DFT results

## zinc-blende FeN in F-43m, Co substituting for Fe, 1 in 16
PBEsol results
remark: doubtful
density of states within about 0.4 eV of the Fermi level: 0.634 states/eV per atom

## Sn<sub>4</sub>Si<sub>4</sub>C<sub>5</sub>Ge<sub>3</sub> in Pm, No. 6
LDA results
density of states within about 0.4 eV of the Fermi level: 0.135 states/eV per atom

## Mg<sub>6</sub>CuSb (magnesium copper antimonide) in Amm2, No. 38, Cd<sub>Mg</sub> (next to 2 Cu and 10 Mg), 4.17% Cd substitution
LDA results
density of states within about 0.4 eV of the Fermi level: 0.345 states/eV per atom

## TiRuGe in P4/nmm, Zn substituting for Ge, 1 in 8
vdW-DF-cx results
density of states within about 0.4 eV of the Fermi level: 0.584 states/eV per atom

## ordered Ta<sub>0.25</sub>Nb<sub>0.75</sub> in Fm-3m, No. 225, vanadium dopant on a Ta site, substituted fraction x = 1/8
PBE results
remark: doubtful
density of states within about 0.4 eV of the Fermi level: 1.395 states/eV per atom

## NbMoSSe<sub>3</sub> in P3m1, No. 156, Fe<sub>Mo</sub> (next to 6 Se), substituted fraction x = 1/6
rev-vdW-DF2 results
density of states within about 0.4 eV of the Fermi level: 0.516 states/eV per atom
spin polarisation near the Fermi level: 8.94 %
net spin moment of the cell: 1.109 μB
largest spin moment on one atom: 1.033 μB

## Ti4Si3Ge in Fmmm, Sc substituting for Ti (site 2 of 2), 1 in 16
r2SCAN results
density of states within about 0.4 eV of the Fermi level: 0.563 states/eV per atom

## ordered HfSe<sub>0.75</sub>Te<sub>1.25</sub> in P3m1, No. 156, Sb<sub>Te</sub> (site 1 of 5), substituted fraction x = 1/15
PBE+D3(BJ) results
density of states within about 0.4 eV of the Fermi level: 0.286 states/eV per atom

## NbMoSe<sub>4</sub> (niobium molybdenum selenide) in P-6m2, No. 187, In<sub>Mo</sub>, substituted fraction x = 1/4
LDA results
density of states within about 0.4 eV of the Fermi level: 0.690 states/eV per atom

## RuAl intermetallic in R-3m, No. 166, -1.5% biaxial strain in the (111) plane
PBE results
density of states within about 0.4 eV of the Fermi level: 0.711 states/eV per atom

## TiHfCN in P4mm, No. 99, Zr<sub>Hf</sub> (next to 4 C and 2 N), 12.5% Zr substitution
PBEsol results
density of states within about 0.4 eV of the Fermi level: 0.257 states/eV per atom

## TaSTe in I-4m2, No. 119, neutral Ta<sub>i</sub>, supercell size: 24 atoms
LAK results
density of states within about 0.4 eV of the Fermi level: 0.358 states/eV per atom

## cubic Laves phase YIr<sub>2</sub>, Zr<sub>Y</sub>, 25% Zr substitution
r2SCAN results
remark: doubtful: the average over energy may be far from the value at the Fermi level itself, and can even change the other way
density of states within about 0.4 eV of the Fermi level: 0.698 states/eV per atom

## WTaSe2Te2 in P3m1, Bi substituting for Se (next to 3 W), 1 in 8
rev-vdW-DF2 results
remark: doubtful
density of states within about 0.4 eV of the Fermi level: 0.528 states/eV per atom

## LiLaCdP<sub>2</sub> (lithium lanthanum cadmium phosphide) in Pmmm, No. 47, Ga<sub>Cd</sub>, 25% Ga substitution
PBEsol results
density of states within about 0.4 eV of the Fermi level: 0.285 states/eV per atom

## AuInO<sub>2</sub> (gold indium oxide) in R-3m, No. 166, N<sub>O</sub>, 12.5% N substitution
LDA results
density of states within about 0.4 eV of the Fermi level: 0.372 states/eV per atom

## LiTi2O4 in Imm2, H substituting for O (site 3 of 4), 1 in 20
PBEsol results
density of states within about 0.4 eV of the Fermi level: 0.259 states/eV per atom

## hR6-CaSi<sub>2</sub>, Sr<sub>Ca</sub>, substituted fraction x = 1/8
r2SCAN results
density of states within about 0.4 eV of the Fermi level: 0.139 states/eV per atom

## AlZn intermetallic in P-6m2, No. 187, Sn<sub>Al</sub>, substituted fraction x = 1/18
PBEsol results
remark: doubtful
density of states within about 0.4 eV of the Fermi level: 0.326 states/eV per atom

## L12-ordered AgAu<sub>3</sub>
PBEsol results
density of states within about 0.4 eV of the Fermi level: 0.271 states/eV per atom
shear modulus (Hill average): 30.22 GPa
Young's modulus (Hill average): 85.32 GPa
highest zone-centre vibration of the computed cell: 160.2 cm⁻¹
energy of mixing from Ag and Au in the Fm-3m structure: -46.77 meV/atom
Poisson's ratio (Hill average): 0.412

## FeCr2S4 in Fd-3m
vdW-DF results
density of states within about 0.4 eV of the Fermi level: 0.442 states/eV per atom
spin polarisation near the Fermi level: 81.13 %
largest spin moment on one atom: 2.899 μB
measured: ordered moment 4.2 μB (powder, for Fe, neutron diffraction)

## CoNiSi4 in R-3m
RPBE results
density of states within about 0.4 eV of the Fermi level: 0.204 states/eV per atom

## rutile IrO<sub>2</sub>
PBE results
density of states within about 0.4 eV of the Fermi level: 0.470 states/eV per atom

## HgIn intermetallic in R-3m, No. 166, +2.4% biaxial strain in the (0001) plane
AM05 results
density of states within about 0.4 eV of the Fermi level: 0.407 states/eV per atom

## SrPd<sub>3</sub>O<sub>4</sub> (strontium palladium oxide) in Pm-3n, No. 223, F<sub>O</sub>, substituted fraction x = 1/16
PBEsol results
density of states within about 0.4 eV of the Fermi level: 0.250 states/eV per atom

## Ti3Cr3Al2C4 in P3m1, Nb substituting for Ti (site 3 of 3), 16.7% Nb
LDA results
density of states within about 0.4 eV of the Fermi level: 0.710 states/eV per atom
spin polarisation near the Fermi level: 19.29 %
net spin moment of the cell: 4.485 μB
largest spin moment on one atom: 1.091 μB

## Si4C3Ge in Pmm2, Al substituting for Si (next to 2 C), 1 in 16
LDA results
density of states within about 0.4 eV of the Fermi level: 0.071 states/eV per atom

## NbWS2Se2 in P3m1
PBEsol results
density of states within about 0.4 eV of the Fermi level: 0.384 states/eV per atom

## MgCuAl<sub>2</sub> intermetallic in Cmcm, No. 63, Li<sub>Cu</sub>, 25% Li substitution
r2SCAN results
density of states within about 0.4 eV of the Fermi level: 0.257 states/eV per atom

## TaMo<sub>3</sub>S<sub>5</sub>Se<sub>3</sub> in Pm, No. 6, Cl<sub>S</sub> (site 3 of 5), 20% Cl substitution
r²SCAN+rVV10 results
remark: doubtful: the average over energy may be far from the value at the Fermi level itself, and can even change the other way
density of states within about 0.4 eV of the Fermi level: 0.018 states/eV per atom

## Mo<sub>3</sub>CrN<sub>4</sub> (molybdenum chromium nitride) in P-6m2, No. 187
rev-vdW-DF2 results
remark: doubtful
density of states within about 0.4 eV of the Fermi level: 0.555 states/eV per atom

## Si<sub>2</sub>GeC in P-4m2, No. 115
GFN1-xTB (tight binding) results
density of states within about 0.4 eV of the Fermi level: 0.111 states/eV per atom
shear modulus (Hill average): 65.79 GPa
Young's modulus (Hill average): 167.9 GPa
Poisson's ratio (Hill average): 0.276
longitudinal speed of sound in a polycrystal: 7.706 km/s
transverse speed of sound in a polycrystal: 4.284 km/s